## orthorhombic Rh$_{2}$Ti in Pnma, (010) surface plane, 8.2 Å thick film
HSE12s results
work function: 4.24 eV

## monoclinic Pb$_{8}$Se$_{3}$Te$_{5}$ in P2/m
HSE12 results
onset of strong absorption (10 per μm): 1.800 eV
reflectance at 589 nm: 55.61 %
refractive index at 589 nm: 6.528
extinction coefficient at 589 nm: 1.470
refractive index at 193 nm: 0.931
extinction coefficient at 193 nm: 1.339

## VZrCN in R-3m, (11-20) surface, 7.7 Å film
DFT-LDA results
remark: doubtful: it includes the strain energy of another functional's geometry
surface energy: 2.85 J/m2

## Cu5O8 in F-43m
GGA-PBEsol results
lattice constant a: 8.159 Å
density: 5.451 g/cm³
mean distance to the nearest neighbour: 1.918 Å
mean distance from Cu to its 4 nearest neighbours: 1.929 Å

## orthorhombic Ca$_{2}$MgO$_{3}$ in Immm, (100) surface plane, 9.7 Å thick film
GGA-PBEsol results
ionization energy: 3.82 eV

## fluorite-type PtSn$_{2}$ in Fm$\bar{3}$m
LDA+SOC results
density of states within about 0.4 eV of the Fermi level: 0.400 states/eV per atom

## tetragonal FeTa$_{3}$W$_{2}$ in P4/mmm
GGA-PBEsol results
density of states within about 0.4 eV of the Fermi level: 0.667 states/eV per atom
spin polarisation near the Fermi level: 16.46 %
largest spin moment on one atom: 0.904 μB

## Au3Sb2 in Pbam, (010) surface, 4.2 Å film
GGA-PBEsol results
remark: doubtful
work function: 4.71 eV

## CsHSe, thin film exposing the (100) face, approximately 10 Å thick, indexed in the unit cell of the ordered structure
HISS+SOC results
calculated smallest direct gap: 3.823 eV

## monoclinic CaIrMnO$_{4}$ in P2/m
r²SCAN results
volume: 12.3 Å³/atom

## monoclinic As$_{4}$In$_{6}$NP in C2, neutral indium vacancy (site 2 of 3), relative to the pure elements, supercell of 36 atoms
BEEF-vdW results
remark: doubtful: it includes the strain energy of another functional's geometry
formation energy: 2.62 eV

## FePdAl2 in P4/mmm
r²SCAN results
lattice constant a: 2.936 Å
lattice constant c: 5.892 Å

## tetragonal Au$_{5}$GeZn$_{4}$ in P4/mmm, (101) surface plane, 6.3 Å thick film
HSE results
density of states within about 0.2 eV of the Fermi level: 0.318 states/eV per atom

## Ru$_{3}$Sc$_{4}$Si, thin film exposing the (110) face, about 9 Å thick, orientation given in the ordered crystal's axes, with osmium in place of the outermost ruthenium
GGA-PBEsol results
work function: 4.29 eV

## monoclinic InO$_{6}$Sr$_{2}$Ta in C2/m, selenium substitutional on oxygen (3-fold site), site fraction 1/24
evGW0@r²SCAN results
calculated widest gap near the Fermi level: 5.207 eV
calculated gap between filled and empty levels: 5.207 eV
measured: undoped InO6Sr2Ta (P21/c): band gap 3.84 eV (powder, diffuse reflectance)

## orthorhombic AgGaSc in Immm, (100) surface plane, 8.9 Å thick film
r²SCAN+D3(BJ)-ATM results
work function: 4.35 eV

## tetragonal SiZr$_{2}$ in I4/mcm, barium substitutional on zirconium, site fraction 1/16
GGA-PBEsol results
substitution energy: 3.76 eV

## monoclinic HfS$_{4}$Te$_{2}$TiV in Cm
PBEsol+DMFT results
largest lasting moment of a d shell in the paramagnet: 2.105 μB
largest instantaneous moment of a d shell: 2.500 μB

## monoclinic Bi$_{2}$In$_{2}$Sb$_{2}$Te$_{9}$ in Cm
rVV10 results
volume: 34.3 Å³/atom

## rhombohedral GeSi$_{5}$ in R32, (10$\bar{1}$1) surface plane, 11.1 Å slab, dangling bonds saturated with H
GGA-PBEsol results
electron affinity: 3.53 eV

## tetragonal Al$_{5}$NbNiRu$_{5}$ in I$\bar{4}$m2
vdW-DF-cx results
density of states within about 0.4 eV of the Fermi level: 0.475 states/eV per atom

## monoclinic S$_{3}$Se$_{4}$Sn$_{4}$Te in Pm, neutral sulfur on the selenium site (site 2 of 4), cell size N$_{atoms}$ = 24
DFT-LDA results
calculated gap between filled and empty levels: 0.000 eV

## tetragonal CoGePr in P4/nmm
HSE results
calculated band gap: 0.00 eV

## tetragonal AlGa$_{2}$Hf$_{2}$ in P4/mbm, neutral gallium vacancy, relative to the pure elements, supercell of 40 atoms
GGA-PBEsol results
formation energy: 2.09 eV